{"compound": "Zr2VS4Te2", "system": "2D sheet", "method": "rMS-RPBEl", "remark": "doubtful", "work function [eV]": 5.49}
{"compound": "Ta2Al", "system": "thin (101)-oriented layer, about 10 Å thick, with boron in place of the outermost aluminum", "method": "HSE06 hybrid DFT", "density of electronic states g(E) within roughly 0.2 eV on either side of the Fermi level [states/eV per atom]": 0.450}
{"compound": "Cs2HOCl(010) surface", "space_group": "No. 11", "system": "9.3 Å thin film", "method": "revTPSS", "valence band maximum below the vacuum level [eV]": 4.67}
{"compound": "Mg3Ga(10-11) surface", "space_group": "No. 166", "system": "10.4 Å thin film", "method": "HSE06 hybrid DFT", "calculated band-gap energy [eV]": 0.00}
{"compound": "chalcopyrite silver indium selenide", "system": "P-for-In substitution, 1/10 substitution", "observed": "undoped AgInSe2 (chalcopyrite, I-42d): band gap = 1.22 eV (300 K, optical absorption)", "method": "B1WC", "calculated widest DOS gap near the Fermi level EF [eV]": 1.082, "calculated E_LUMO − E_HOMO [eV]": 1.082}
{"compound": "ZrNb7Ni", "space_group": "No. 44", "method": "HSE06 hybrid DFT", "density of electronic states g(E) within roughly 0.4 eV on either side of the Fermi level [states/eV per atom]": 0.785, "mixing enthalpy with respect to I4/mmm Zr8Ni and I4/mmm Nb8Ni [meV atom⁻¹]": 36.20}
{"compound": "Bi2OSF2", "space_group": "No. 26", "method": "GGA-PBEsol", "remark": "doubtful", "electron band mass [m0]": 0.61}
{"compound": "ScZn2", "space_group": "No. 194", "method": "r2SCAN+rVV10", "atomic volume [Å³ per atom]": 16.3}
{"compound": "ZrSe", "space_group": "P4/nmm", "method": "GGA-PBEsol", "density of electronic states g(E) within roughly 0.4 eV on either side of the Fermi level [states/eV per atom]": 0.589}
{"compound": "Mg2CdHgSe4(11-20) surface", "space_group": "No. 156", "system": "10.7 Å thin film", "method": "r2SCAN meta-GGA", "conduction band minimum below the vacuum level [eV]": 4.14}
{"compound": "Sc6Ru5Co(001) surface", "space_group": "No. 71", "system": "20.0 Å thin film", "method": "HISS", "remark": "doubtful: it includes the strain energy of another functional's geometry", "surface energy γ [J m-2]": 2.20}
{"compound": "Hg3Zn2Te5(100) surface", "space_group": "No. 5", "system": "20.0 Å thin film", "method": "HISS", "calculated band-gap energy [eV]": 1.64}
{"compound": "ZrTiIr2Co2Zn2", "space_group": "No. 115", "method": "r2SCAN+SOC", "remark": "doubtful: the average over energy may be far from the value at the Fermi level itself, and can even change the other way", "density of electronic states g(E) within roughly 0.4 eV on either side of the Fermi level [states/eV per atom]": 0.328}
{"compound": "Cd4Hg2Se3Te3", "space_group": "No. 6", "system": "neutral Hg vacancy (site 2 of 2), 24-atom supercell, referenced to the pure elements", "method": "r2SCAN meta-GGA", "formation enthalpy [eV]": 1.91}
{"compound": "chalcopyrite CuGaTe2", "space_group": "I-42d", "system": "Mn substituting for Ga, 1 in 10", "method": "r2SCAN+rVV10", "remark": "doubtful: the moment doesn't fit the electron count, so bands are partly filled on this k-mesh", "M_tot per cell [μ_B]": 4.749, "maximum atom-resolved spin moment [μ_B]": 4.376}
{"compound": "Ti8Co7Ir", "space_group": "No. 139", "method": "PET-OMat-S (machine-learned potential)", "Hill shear modulus [GPa]": 64.64, "VRH Young's modulus [GPa]": 170.6, "maximum zone-centre phonon frequency ω_max of the modelled cell [1/cm]": 322.9, "mixing enthalpy with respect to P4/mmm TiIr and P4/mmm TiCo [meV atom⁻¹]": -7.080, "Voigt-Reuss-Hill Poisson ratio ν_VRH": 0.320, "longitudinal sound speed in the polycrystalline material [km s⁻¹]": 5.680}